First-principles data

Calculations on hexagonal YGa2 (space group P6/mmm) with MACE-MPA-0 (machine-learned potential) yield a volume per atom of 21 Å^3/atom. As measured, it has a volume of 21.10 Å³/atom (diffraction).
With GGA-PBEsol, we obtain for hexagonal Mg2Ni (space group P6_222) (+1% biaxial strain in the (11-20) plane) an εzz (z normal to the (11-20) plane) of -0.635 %.
With r²SCAN, we obtain for trigonal Al2GaN3 (space group P3m1) a Debye temperature ΘD from the average sound velocity of 812.3 K.
Calculations on zinc-blende mercuric oxide with PBE+D3(BJ) yield an E_form of -0.2 eV/atom. When HgO (montroydite (red, orthorhombic), Pnma) is measured, the formation enthalpy is -90.83 kJ/mol (298.15 K).
Calculations on tetragonal Cs2AgScCl6 (space group P4/mmm) (+1.5% biaxial strain in the (001) plane) with GGA-PBEsol yield a volume per atom of 29 Å^3/atom.
With LDA, we obtain for wurtzite SiGe (space group P63mc) (+1% biaxial strain in the (0001) plane) a calculated energy band gap of 0.2 eV. Experimentally, Si0.5Ge0.5 (alloy, amorphous) has an optical gap of 1.43 eV (film, hydrogenated a-Si,Ge:H, about 50 at.% Ge, magnetron sputtered, Tauc plot).
Calculations on NiO2 (space group R-3m) (+1.2% biaxial strain in the (0001) plane) with PBE+D3(BJ) yield an average electron effective mass of 1.04 m0.
With HSE, we obtain for Ge2BiSb3S8 (space group C222) (remark: doubtful: the step to a band edge, which was taken from another method's bands, may not hold here) a calculated energy band gap of 0.0 eV.
Calculations on hexagonal tungsten disilicide with GGA-PBE yield a volume per atom of 14 Å^3/atom. Experiment gives WSi2 (I4/mmm) a volume of 13.48 Å³/atom (diffraction).
Calculations on orthorhombic Y6Ni2Ga (space group Immm) with GGA-PBE yield a lattice constant a of 9.310 Å, a lattice parameter b of 9.621 Å and a unit-cell parameter c of 9.957 Å.
Calculations on BaYLi2O5 (space group P4/mmm) with GGA-PBE yield a density of states N(E) averaged over approximately EF ± 0.2 eV of 1.063 states/eV per atom.
With PET-OMat-S (machine-learned potential), we obtain for orthorhombic Fe4Co3Pt (space group Cmmm) an incompressibility of 172 GPa.
With MACE-MPA-0+D3(BJ) (machine-learned potential), we obtain for trigonal copper(I) iodide (space group P3m1) (+1% biaxial strain in the (0001) plane) a volume per atom of 26 Å^3/atom. When unstrained CuI (F-43m) is measured, the volume is 27.74 Å³/atom (diffraction).
Calculations on tetragonal strontium titanate (space group P4mm) with GGA-PBE yield a calculated smallest direct gap of 2.452 eV. Experiment gives SrTiO3 (cubic perovskite) a smallest direct gap of 3.75 eV (298 K, Gamma-Gamma).
With GGA-PBEsol, we obtain for monoclinic WReS4 (space group Cm) (+3% biaxial strain in the (100) plane, other dimensions held) a calculated energy band gap of 0.0 eV.
Calculations on 15R-zinc sulfide with MACE-MPA-0 (machine-learned potential) yield an E_form of -0.8 eV/atom. Experiment gives ZnS (phase not stated) a formation enthalpy of -205.6 kJ/mol (298 K).
Calculations on cubic AgCu2Ga (space group F-43m) with r²SCAN yield a density of states N(E) averaged over approximately EF ± 0.2 eV of 0.255 states/eV per atom and an average Fermi velocity of 12.73 10⁵ m/s.
Calculations on monoclinic Sn4SOSeTe (space group Pm) with rev-vdW-DF2 (remark: doubtful: the gap is so narrow that the bands may be inverted) yield an average electron effective mass of 0.26 m0.
With PBE+D3, we obtain for rhombohedral In2PI (space group R3m) (at 2 GPa) a direction-averaged hole mass mh (harmonic mean) of 0.383 m0.
With LDA, we obtain for GaGeSbTe4 (space group I-4m2) (on the lattice of ScGeSbTe4) a mean NN distance of 2.913 Å and an average of the 6 shortest interatomic distances from the Ga site of 2.922 Å.
With r²SCAN+rVV10, we obtain for orthorhombic germanium monoxide (space group Cmce) a calculated energy band gap of 2.1 eV.
Calculations on monoclinic Bi2Sb4SeTe8 (space group Cm) with LDA (remark: doubtful: the gap is so narrow that the bands may be inverted) yield an average electron effective mass of 0.11 m0.
Calculations on GaPO4 (space group C2221) (+1.6% uniaxial strain along [010], other dimensions held) with GGA-PBEsol yield an average electron effective mass of 0.54 m0.
With r²SCAN, we obtain for Cd5S4Se (space group Cm) a direction-averaged hole mass mh (harmonic mean) of 0.350 m0.
Calculations on monoclinic Mn2P2S3Se3 (space group Cm) (-0.5% biaxial strain in the (001) plane) with LDA+U yield a largest atomic spin magnetic moment of 4.292 μ_B. As measured, unstrained MnPS1.5Se1.5 (alloy, layered rhombohedral, MnPSe3 type, R-3) has an ordered moment of 4.37 μB (for Mn, 15 K, neutron magnetic PDF).
Calculations on RbAuSe (space group Cmcm) with GGA-PBE yield a volume per atom of 36 Å^3/atom. Experimentally, it has a volume of 31.76 Å³/atom (diffraction).
Calculations on orthorhombic Zr2CSi (space group Pmmn) (at 1.5 GPa) with r²SCAN yield a volume per atom of 16 Å^3/atom.
With HSE, we obtain for a free-standing 2D crystal of MoSSe (remark: doubtful) a VBM depth below vacuum of 6.4 eV.
Calculations on trigonal Zr3Mo2VN6 (space group P3m1) with SevenNet-l3i5 (machine-learned potential) yield a volume per atom of 11 Å^3/atom.
With HSE06+D3(BJ), we obtain for elpasolite CLYC (space group Fm-3m) (at 3 GPa) a calculated energy band gap of 6.3 eV. Measurements on Cs2LiYCl6 (Fm-3m) at ambient pressure find a band gap of 7.5 eV (estimate from optical spectroscopy).
Calculations on fcc tantalum with GGA-PBE (remark: doubtful: it includes the strain energy of another functional's geometry) yield an energy relative to bcc of 235.0 meV atom⁻¹.
Calculations on Ga2AlSb3 (space group P3m1) with PET-MAD-S 1.6 (machine-learned potential) yield a volume per atom of 29 Å^3/atom.